Calculated properties

MoTa, (010) film, t_film ≈ 14 Å, surface ∥ parent {110}_cubic by PBEsol => a 3.197 Å, lattice parameter b 4.436 Å, ⟨dNN⟩ 2.718 Å, thickness between the outermost atoms 11.53 Å
Ti2CN in Imm2, O dopant on a N site, 12.5% O substitution by PBE => a 2.964 Å, lattice parameter b 5.424 Å, lattice parameter c 5.140 Å, ⟨d⟩ from the doped site to its 6 NNs 2.232 Å, change in average atomic volume 0.085 %
LiCuGa2Se4 in I-4, Sn substituting for Ga (site 2 of 2), 1 in 8 by r2SCAN => a 5.747 Å, lattice parameter c 11.16 Å, ⟨d⟩ from the doped site to its 4 NNs 2.699 Å, change in average atomic volume 2.685 %
fcc calcium metal in Fm-3m by PBEsol => a 5.455 Å, ρ 1.640 g cm⁻³, ⟨dNN⟩ 3.857 Å, mean interatomic distance between calcium and its 12 nearest neighbouring atoms 3.857 Å [expt.: a = 5.588 Å (α, cF4, 298 K), density 1.55 g/cm³ (α, 300 K)]
Zr2SiGe in Pmn21, Ga substituting for Si, 12.5% Ga by PBEsol => a 3.820 Å, lattice parameter b 7.016 Å, lattice parameter c 5.334 Å, ⟨d⟩ from the doped site to its 9 NNs 2.762 Å, change in average atomic volume 0.436 %
MoW3Se8 in Imm2, vanadium dopant on a W site (site 2 of 2), on 1 of 6 sublattice sites by rVV10 => a 3.361 Å, lattice parameter b 26.09 Å, lattice parameter c 5.822 Å, ⟨d⟩ from the doped site to its 6 NNs 2.526 Å, change in average atomic volume -0.468 %
Si2N2O in Cmc21 by PBE => a 8.966 Å, lattice parameter b 5.550 Å, lattice parameter c 4.898 Å, ρ 2.730 g cm⁻³, ⟨dNN⟩ 1.677 Å, shortest interatomic distance 1.639 Å [expt.: a = 8.872, b = 5.492, c = 4.849 Å (diffraction, on the paper's own axes), density 2.84 g/cm³ (sinoite, calculated density)]
InSc2N3 in I4/mmm, Zr dopant on a Sc site, on 1 of 10 sublattice sites by r2SCAN => a 3.227 Å, lattice parameter c 13.76 Å, ⟨d⟩ from the doped site to its 6 NNs 2.257 Å, change in average atomic volume 0.377 %
Al6NbTa in C2/m, Zn dopant on an Al site (next to 8 Al, 1 Nb and 3 Ta), on 1 of 18 sublattice sites by PBEsol => a 9.384 Å, lattice parameter b 3.819 Å, lattice parameter c 7.634 Å, ⟨d⟩ from the doped site to its 12 NNs 2.799 Å, change in average atomic volume -0.257 %
hafnium(IV) silicate (HfSiO4) in F-43m by PBE => a 8.244 Å, ρ 3.207 g cm⁻³, ⟨dNN⟩ 1.684 Å, shortest interatomic distance 1.633 Å [expt.: HfSiO4 (zircon type (hafnon), I41/amd): density 6.97 g/cm³ (synthetic)]
GeSi3 in Cm, As substituting for Ge (site 2 of 2), 25% As by r2SCAN => a 13.96 Å, lattice parameter b 3.921 Å, lattice parameter c 6.309 Å, ⟨d⟩ from the doped site to its 4 NNs 2.418 Å, change in average atomic volume -0.233 %
cubic Laves phase Ni2Sc, Cu dopant on a Ni site, on 1 of 16 sublattice sites by PBEsol => a 6.827 Å, ⟨d⟩ from the doped site to its 6 NNs 2.418 Å, change in average atomic volume 0.522 %
Si3C2Ge in C2, As substituting for Ge, 25% As by PBEsol => a 10.41 Å, lattice parameter b 4.659 Å, lattice parameter c 6.859 Å, ⟨d⟩ from the doped site to its 4 NNs 2.352 Å, change in average atomic volume -0.506 %
SnHgN2 in R3m by PBEsol => a 3.570 Å, lattice parameter c 17.67 Å, ρ 8.873 g cm⁻³, ⟨dNN⟩ 2.108 Å, shortest interatomic distance 2.021 Å
Ag2In in R-3m by PBE => a 3.118 Å, lattice parameter c 21.50 Å, ρ 9.097 g cm⁻³, ⟨dNN⟩ 2.950 Å, shortest interatomic distance 2.908 Å
AlTa3C2 MAX phase, Fe dopant on an Al site, 16.7% Fe substitution by PBE => a 3.106 Å, lattice parameter c 19.17 Å, ⟨d⟩ from the doped site to its 12 NNs 2.975 Å, change in average atomic volume -0.079 %
dibarium nitride (Ba2N) in R-3m by r2SCAN => a 4.011 Å, lattice parameter c 22.91 Å, ρ 4.506 g cm⁻³, ⟨dNN⟩ 2.753 Å, shortest interatomic distance 2.753 Å [expt.: a = 4.029, c = 22.425 Å (293 K, diffraction)]
NiPdGeSi in Pmn21 by PBEsol => a 3.448 Å, lattice parameter b 5.451 Å, lattice parameter c 5.912 Å, ρ 7.945 g cm⁻³, ⟨dNN⟩ 2.361 Å, shortest interatomic distance 2.323 Å
Hf4N3 in I4/mmm, Bi substituting for Hf (5-fold site), 5% Bi by PBEsol => a 4.536 Å, lattice parameter c 9.007 Å, ⟨d⟩ from the doped site to its 5 NNs 2.610 Å, change in average atomic volume 2.373 %
laitakarite (Bi4Se3) in R-3m by PBE+D3(BJ) => a 4.276 Å, lattice parameter c 39.52 Å [expt.: a = 4.27, c = 39.97 Å (laitakarite type)]
Ti5Ga4 in P63/mcm, Hf substituting for Ti (14-fold site), 5% Hf by PBEsol => a 7.799 Å, lattice parameter c 5.355 Å, ⟨d⟩ from the doped site to its 14 NNs 2.933 Å, change in average atomic volume 0.973 %
zinc-blende gallium monophosphide in F-43m by PBEsol => a 5.434 Å [expt.: a = 5.451 Å (cubic, 300 K)]
NbTaO5 in P2/m by PBEsol => a 6.796 Å, lattice parameter b 3.855 Å, lattice parameter c 7.677 Å, ρ 6.094 g cm⁻³, ⟨dNN⟩ 1.927 Å, angle between the a and c axes of the conventional cell 106.5 deg
cubic gallium mononitride, P dopant on a N site, on 1 of 16 sublattice sites by PBEsol => a 4.555 Å, ⟨d⟩ from the doped site to its 4 NNs 2.215 Å, change in average atomic volume 3.930 %
L-antimony(III) oxide fluoride by PBE+D3(BJ) => a 8.714 Å, lattice parameter b 4.144 Å, lattice parameter c 5.503 Å [expt.: a = 8.873, b = 4.099, c = 5.483 Å (diffraction, on the paper's own axes)]
Cu2Ba2PSb in P-6m2 by PBEsol => a 4.348 Å, lattice parameter c 9.385 Å
Cd2ZnTe3 in I-4m2, V substituting for Zn, 1 in 5 by PBEsol => a 4.508 Å, lattice parameter c 19.03 Å, ⟨d⟩ from the doped site to its 4 NNs 2.685 Å, change in average atomic volume 0.456 %
MgZnS2 in R3m by PBEsol => a 3.886 Å, lattice parameter c 19.13 Å, ρ 3.064 g cm⁻³, ⟨dNN⟩ 2.352 Å, shortest interatomic distance 2.319 Å
ThCd2 in P6/mmm by r2SCAN => a 5.066 Å, lattice parameter c 3.437 Å, ρ 9.931 g cm⁻³, ⟨dNN⟩ 3.081 Å, shortest interatomic distance 2.925 Å [expt.: a = 5.005, c = 3.514 Å (AlB2 type)]
Zn2MgO3 in P-3m1, +3% biaxial epitaxial strain on (0001), i.e. {111} referred to the cubic parent cell by PBEsol => a 3.102 Å, lattice parameter c 7.179 Å
NbTaP2 in Cm, Si dopant on a P site (site 3 of 6), on 1 of 18 sublattice sites by r2SCAN => a 15.20 Å, lattice parameter b 3.331 Å, lattice parameter c 10.04 Å, ⟨d⟩ from the doped site to its 6 NNs 2.566 Å, change in average atomic volume 0.342 %
Cu3Ni5 in I4/mmm, Mn substituting for Cu (next to 4 Cu and 8 Ni), 8.33% Mn by PBE => a 5.033 Å, lattice parameter c 7.119 Å, ⟨d⟩ from the doped site to its 12 NNs 2.520 Å, change in average atomic volume 0.319 %